{"formula": "ilmenite-type MgO₃Ti", "xc": "HSE06", "computed energy gap [eV]": 5.37, "measured": "band gap = 3.7 eV (geikielite)"}
{"formula": "Ga₂SSe₃Zn", "sg": "P1", "case": "lithium on the zinc site, 1-in-5 replacement", "xc": "HSE06", "remark": "doubtful: a missing or small moment may come from starting with too little spin, or none", "computed largest eigenvalue gap in the neighborhood of the Fermi level [eV]": 2.727, "computed HOMO-LUMO energy gap ΔEHL [eV]": 0.000}
{"formula": "C₃Hf₄N", "sg": "P4/mmm", "xc": "SOGGA", "DOS within ~0.2 eV of EF [states/eV per atom]": 0.183}
{"formula": "USi2", "sg": "I41/amd", "xc": "r2SCAN", "ΔEf [eV atom⁻¹]": -0.27, "measured": "formation enthalpy = -131 kJ/mol (direct-reaction calorimetry)"}